## La$_{2}$Ni$_{2}$Ag(151) surface (Cmmm, no. 65), no spin
r2SCAN meta-GGA results
surface energy γ: 0.94 J/m^2

## Bi$_{2}$FeO$_{6}$ (P321, no. 150)
r2SCAN+U results
E$_{f}$: -1.23 eV per atom

## Ti8Sb (R-3)
r2SCAN meta-GGA results
bulk modulus B$_{0}$: 106 GPa

## MgTiNi2Sb2 (I-42d)
r2SCAN+rVV10 results
E$_{f}$: -0.62 eV per atom

## TlSmW2O8 (C2/c)
r2SCAN meta-GGA results
atomic volume: 13.7 A^3/atom
experiment: volume 13.82 Å³/atom (diffraction)

## InSbSe (Pm, no. 6), V$_{In}^{×}$
r2SCAN+rVV10 results
M$_{tot}$(with vacancy) − M$_{tot}$(pristine): 0.00 μ_B

## AuCu3-type ScIn$_{3}$ (Pm$\bar{3}$m, no. 221), V$_{Sc}^{×}$, Sc-rich
r2SCAN meta-GGA results
formation enthalpy: 1.53 eV

## TaVW (I4mm, no. 107)
r2SCAN meta-GGA results
net magnetization: 0.00 Bohr magnetons per atom

## La$_{4}$Al$_{2}$O$_{9}$ (P2$_{1}$/c, no. 14)
r2SCAN+rVV10 results
net magnetization: 0.00 Bohr magnetons per atom

## Ba2La2MgTi3O12 (R-3m), (10-14) surface
r2SCAN meta-GGA results
surface energy γ: 1.19 J/m^2

## Gd7Pt2Te2 (Imm2), (011) surface
r2SCAN+rVV10 results
surface energy γ: 0.89 J/m^2

## CuPdS$_{2}$(111) surface (Pmna, no. 53)
r2SCAN meta-GGA results
surface energy γ: 0.67 J/m^2

## Ti$_{2}$TaSn (Cmcm, no. 63)
r2SCAN meta-GGA results
atomic volume: 17.9 A^3/atom

## Ti$_{6}$Si$_{2}$B (P$\bar{6}$2m, no. 189)
DFT (PBEsol) results
shear modulus of elasticity: 109 GPa
Young's modulus (Y): 266 GPa

## orthorhombic strontium stannate (Pnma, no. 62)
DFT (PBEsol) results
bulk modulus B$_{0}$: 152 GPa

## Ag$_{16}$Cd$_{7}$CrSi$_{8}$O$_{32}$ (C2, no. 5)
r2SCAN meta-GGA results
volumetric mass density: 6.45 g/cm³
energy relative to competing phases: 108 meV atom⁻¹
cohesive energy of the solid: 4.39 eV per atom

## NiCu$_{3}$(111) surface (Pm$\bar{3}$m, no. 221)
RPBE results
hydrogen adsorption energy calculated with the RPBE functional: -0.34 eV
sulfur adsorption energy calculated with the RPBE functional: -1.199 eV
difference in energy of adsorption (H minus S) at the GGA-RPBE level: 0.86 eV

## La$_{16}$TiCu$_{15}$Sb$_{32}$ (I$\bar{4}$2m, no. 121)
r2SCAN+rVV10 results
shear modulus of elasticity: 36 GPa
Young's modulus (Y): 92 GPa

## WRu$_{2}$ (Cmcm, no. 63)
r2SCAN meta-GGA results
atomic volume: 14.3 A^3/atom

## Zn$_{2}$TaN$_{3}$ (Cmc2$_{1}$, no. 36)
HSE06 (on a learned potential's structures, which DFT didn't relax again where its forces were small, with any size correction from that potential's own relaxations, and in HSE06's lattice) results
copper interstitial migration energy along the most favorable pathway (HSE06): 0.18 eV

## Ca6Pd5 (Immm)
r2SCAN meta-GGA results
atomic volume: 23.6 A^3/atom

## Pd$_{7}$Ge(110) surface (Fm$\bar{3}$m, no. 225)
r2SCAN meta-GGA results
workfunction: 4.71 eV

## ordered BeSn$_{0.875}$Si$_{0.125}$As$_{2}$(213) surface (I$\bar{4}$, no. 82)
r2SCAN meta-GGA results
surface energy γ: 0.94 J/m^2

## Y$_{2}$Al$_{3}$Si(110) surface (Pmm2, no. 25)
r2SCAN meta-GGA results
surface energy γ: 1.23 J/m^2